ZnPb3O4 (zinc lead oxide) (space group P4mm), +1% uniaxial strain along [100], other dimensions held
functional: r2SCAN+rVV10
theoretical band gap: 1.87 eV

In4PAs2Sb (space group Cm)
functional: WC
theoretical band gap: 0.00 eV

KNa2Cl3 (potassium sodium chloride) (space group Immm)
functional: r²SCAN
theoretical band gap: 5.72 eV

cubic RuSe2
functional: HSE
theoretical band gap: 1.12 eV
experiment: band gap = 0.9 eV

GaTlSeTe (space group Fmmm)
functional: PW91
remark: doubtful: the k-points may have missed a band edge, or a crossing of bands
theoretical band gap: 0.34 eV

ZnSnO2 (zinc tin oxide) (space group P4mm)
functional: r2SCAN+rVV10
theoretical band gap: 1.84 eV

ordered Si0.5Ge2.5N4 (space group Pm), +1.6% uniaxial strain along [010]
functional: GGA-PBE
theoretical band gap: 2.16 eV

Tl3AsS3 (space group R3m), +6.75% shear strain between [0001] and [11-20]
functional: B3LYP
theoretical band gap: 1.85 eV

In4SeS3 (space group P-3m1), -1% biaxial strain in the (0001) plane
functional: r2SCAN+D3(BJ)
theoretical band gap: 1.35 eV

TiSnSi2O8 (space group P3), P3 order with 25% unlike pairs
functional: HSE
theoretical band gap: 5.26 eV

ZnNa2GeO4 (space group C222_1)
functional: HSE06@PBE
theoretical band gap: 4.49 eV

beta-Li3AsO4, +1.5% biaxial strain in the (001) plane, other dimensions held
functional: GGA-PBE
theoretical band gap: 4.08 eV

Pb2ZrSnSe6 (lead zirconium tin selenide) (space group Cm), +0.75% shear strain between [100] and [010]
functional: PBE0@PBE
theoretical band gap: 2.04 eV

GaB3N2As2 (space group P3m1), on the lattice of GaB3N2P2
functional: GGA-PBEsol
theoretical band gap: 0.00 eV

ZrSi5C4Ge2 (space group P3m1)
functional: r²SCAN
theoretical band gap: 0.00 eV

ordered AlP0.25As0.75 (space group R3m), -3% biaxial strain in the (0001) plane
functional: PBE0
theoretical band gap: 2.47 eV

zinc-blende GaP (space group F-43m)
functional: GGA-PBEsol
theoretical band gap: 1.46 eV
experiment: band gap = 2.26 eV (approximate)

Rb2NaInF6 (space group Fm-3m)
functional: HSE
theoretical band gap: 7.75 eV

FeF2 (iron fluoride) (space group P4_2/mnm), -2% uniaxial strain along [110]
functional: GGA-PBEsol
remark: not the ground state
theoretical band gap: 0.00 eV

Zr2W2Se7Te (space group P3m1), on the lattice of W2Mo2Se7Te
functional: vdW-DF-C09
theoretical band gap: 0.00 eV

GaAlO3 (gallium aluminum oxide) (space group Cm)
functional: HSE06@PBE
theoretical band gap: 4.96 eV
experiment: GaAlO3 (alloy, R-3c): band gap = 6.45 eV (film, XPS energy-loss onset)

half-Heusler NiDySb
functional: DFT-LDA
theoretical band gap: 0.00 eV
experiment: band gap = 0.13 eV (quoted experiment)

La2SSe2 (space group P-6m2), -0.5% biaxial strain in the (10-10) plane
functional: HSE06@PBE
theoretical band gap: 2.22 eV

HfZr2Ti3N6 (space group Cm), -1.5% biaxial strain in the (001) plane
functional: optB88-vdW
theoretical band gap: 0.00 eV

YBe2N2Cl (space group P-6m2), +1.6% biaxial strain in the (0001) plane, other dimensions held
functional: HSE06@PBE
theoretical band gap: 2.63 eV

WSSe (space group P-3m1)
functional: HSE
theoretical band gap: 1.27 eV
experiment: WSSe (P3m1): optical gap = 1.84 eV (film, 1 layer, photoluminescence band centre)

ordered In0.75Ga0.25N (space group Pm), +3% uniaxial strain along [010]
functional: GGA-PBE
remark: doubtful: the gap is so narrow that the bands may be crossed or inverted
theoretical band gap: 0.07 eV

Nb2Si4C5 (space group R-3m)
functional: rev-vdW-DF2
theoretical band gap: 0.00 eV

SbTiNbO6 (space group P-1)
functional: PBEsol0
theoretical band gap: 4.02 eV

Cs2PdF6 (cesium palladium fluoride) (space group Fm-3m), on the lattice of Rb2PdF6
functional: HSE06@PBE
theoretical band gap: 4.28 eV

CoFe intermetallic (space group R-3m), on the lattice of PtFe
functional: GGA-PBEsol
theoretical band gap: 0.00 eV
experiment: unstrained CoFe (phase not stated): band gap = 0 eV (metallic, no gap)

Ti3NbCo8 intermetallic (space group R3m), +3% biaxial strain in the (11-20) plane
functional: GGA-PBEsol
theoretical band gap: 0.00 eV